DFT results

| Formula | Symmetry | System | Method | Volume per atom [Å3/atom] | observed |
|---|---|---|---|---|---|
| AsGa₂InP₂ | I4̄m2, tetragonal | at 6 GPa | PET-OMat-S (machine-learned potential) | 21.8 | - |
| GaInPSb | Cm, monoclinic | - | PET-OMat-S+D3(BJ) (machine-learned potential) | 26.9 | - |
| CuLiS₄Sc₂ | I4̄2m, tetragonal | - | DFT (LDA) | 20.4 | - |
| zinc-blende BeS | F-43m | - | PET-OMat-S (machine-learned potential) | 14.5 | - |
| GaHf₂Nb | P4/mmm, tetragonal | - | hybrid DFT (HSE06) | 19.4 | - |
| Al₂FeIr₃ | P3̄m1, trigonal | - | MACE-MPA-0 (machine-learned potential) | 13.8 | - |
| Cd₂Cs₂SSe₂ | C2/m, monoclinic | biaxially strained by -2% in the (100) plane | DFT (r2SCAN) | 33.2 | - |
| B20 AlPt | P2₁3, cubic | - | EAM (force field) | 15.3 | - |
| Rh | R3̄m, rhombohedral | - | GFN1-xTB (tight binding) | 14.3 | Rh (Fm-3m): volume 13.75 Å³/atom (diffraction) |
| AgAlGa₂Y | F222, orthorhombic | - | DFT (r2SCAN) | 18.9 | - |
| CNTi₄ | I4̄m2, tetragonal | - | PET-OMAD-S (machine-learned potential) | 12.7 | - |
| BaBr₄I₄Sr₃ | Pm, monoclinic | - | DFT-PBEsol | 33.0 | - |
| AsGeLa₂Pd₂ | P6̄m2, hexagonal | at 4 GPa | AM05 | 21.2 | - |
| Al₄GeLu₂SiZn₂ | Amm2, orthorhombic | - | hybrid DFT (HSE06) | 18.1 | - |
| ordered In₀.₄Al₀.₆N | I4̄m2, tetragonal | - | DFT-PBEsol | 12.3 | - |
| KNa4CuO2Se | P4/mmm | -1.5% uniaxial strain along [001] | DFT-PBEsol | 20.4 | - |
| Li3BrICl | Cc | - | DFT (r2SCAN) | 25.8 | - |
| Rb2AuBi | Cmcm | - | r2SCAN+SOC | 39.6 | - |
| ordered Mg₀.₂Zn₀.₈Se | I4̄m2, tetragonal | biaxially strained by -4.5% in the (001) plane | DFT (r2SCAN) | 22.5 | - |
| InGaSTe | P-3m1 | -1.5% biaxial strain in the (0001) plane | r2SCAN+D3(BJ) | 27.5 | - |
| OSc₂ | P3̄m1, trigonal | - | LAK | 16.1 | - |
| Ca3Hg2Ga | P4/mmm | - | hybrid DFT (HSE06) | 26.5 | - |
| Ge₂HfO₈Sn | Pmmm, orthorhombic | - | DFT-PBEsol | 10.9 | - |
| As₂SnY | P4/mmm, tetragonal | - | DFT (r2SCAN) | 24.7 | - |